Computed values

Formula  Space group  Case  Method  Remark  Result  experiment
monoclinic AlInGa₄As₆  Cm, monoclinic  +1.2% biaxial strain in the (001) plane  DFT (PBEsol)  -  longest Al bond length in the first coordination shell 2.503 Å; lattice strain perpendicular to the (001) planes -0.596 %  -
monoclinic NbW₂MoS₅Te₃  Pm, monoclinic  -3% biaxial strain in the (001) plane, other dimensions held  DFT-LDA  -  DOS near E_F (about ±0.4 eV) 0.349 states/eV per atom; strain energy per atom 24.62 meV atom⁻¹; average in-plane stress (tensile positive) -7.347 GPa  -
rock-salt magnesium monosulfide  -  at 10 GPa  DFT (PBE)  without LO-TO splitting  maximum zone-center phonon frequency (no LO-TO splitting) 301 cm^-1  MgS (Fm-3m) at ambient pressure: highest zone-centre phonon = 240 cm⁻¹ (infrared spectroscopy)
HfTiNbN3  Imm2  +4.5% shear strain between [010] and [100]  DFT (PBEsol)  -  DOS near E_F (about ±0.2 eV) 0.365 states/eV per atom; strain energy per atom 8.725 meV atom⁻¹; shearing stress (τ) 5.933 GPa  -